DFT results

With LDA, we obtain for TaWMo$_3$As$_5$ [P3m1, #156] (on the lattice of TaWMo3P5) a density of states within about 0.2 eV of the Fermi level of 0.390 states/eV per atom. With PBEsol, we obtain for RuNiCuAl$_2$ [I4mm, #107] (on the lattice of RuNiAgAl2) a density of states within about 0.2 eV of the Fermi level of 0.573 states/eV per atom. With r²SCAN, we obtain for TiMoSi$_2$ [Pmc2$_1$, #26] a density of states within about 0.2 eV of the Fermi level of 0.708 states/eV per atom. With PBE, we obtain for VWSe$_2$Te$_2$ [P$\bar{6}$m2, #187] (on the lattice of TaWSe2Te2) a density of states within about 0.2 eV of the Fermi level of 0.315 states/eV per atom, a spin polarisation near the Fermi level of -13.81 % and a largest spin moment on one atom of 1.306 μB. Calculations on Ge [Ia-3] with LDA yield a density of states within about 0.2 eV of the Fermi level of 0.191 states/eV per atom and an energy relative to the lonsdaleite structure of 96.19 meV/atom. Calculations on CoAl$_2$B$_6$ [R$\bar{3}$m, #166] with PBE (remark: not the ground state) yield a density of states within about 0.2 eV of the Fermi level of 0.338 states/eV per atom, a spin polarisation near the Fermi level of -45.99 % and a largest spin moment on one atom of 1.492 μB. Measurements on TaS2 (P63/mmc) find a plasma energy of 2.98 eV (roughly, in the basal plane, from the integrated optical conductivity, on a single crystal). Measurements on TaS2 (P63/mmc) at ambient pressure find a plasma energy of 2.98 eV (single crystal, in the basal plane, in-plane reflectivity). Calculations on 1T-tantalum disulfide [P$\bar{3}$m1, #164] (at 4 GPa) with PBE+D3(BJ) yield a density of states within about 0.2 eV of the Fermi level of 0.431 states/eV per atom, a mean Fermi velocity of 6.031 10⁵ m/s, a Drude plasma energy (mean over directions) of 5.127 eV, a Drude plasma energy (in the basal plane) of 5.845 eV, a Drude plasma energy (along c) of 3.246 eV and a resistivity times mean free path, ρλ (mean over directions) of 12.14 10⁻¹⁶ Ω m². Calculations on Mo4Se3 [R-3m] with r2SCAN+rVV10 yield a density of states within about 0.2 eV of the Fermi level of 0.585 states/eV per atom. With SCAN, we obtain for face-centered cubic silver (+2.4% uniaxial strain along [110]) (remark: doubtful: the differences between the cells may be largely numerical noise or rounding) a density of states within about 0.2 eV of the Fermi level of 0.269 states/eV per atom and a mean Fermi velocity of 14.46 10⁵ m/s. Calculations on PtPd$_3$CuAl$_3$ [P4mm, #99] (-2.4% biaxial strain in the (100) plane) with r²SCAN yield a density of states within about 0.2 eV of the Fermi level of 0.345 states/eV per atom and a mean in-plane stress, positive in tension of -0.833 GPa. With PBEsol, we obtain for TiNiSi2 [P4/mmm] a density of states within about 0.2 eV of the Fermi level of 0.483 states/eV per atom. Calculations on TaW$_6$ [C2/m, #12] (-2.4% biaxial strain in the (001) plane) with PBEsol (remark: doubtful: the k-mesh, or the interpolation on it, may be too coarse) yield a density of states within about 0.2 eV of the Fermi level of 0.401 states/eV per atom.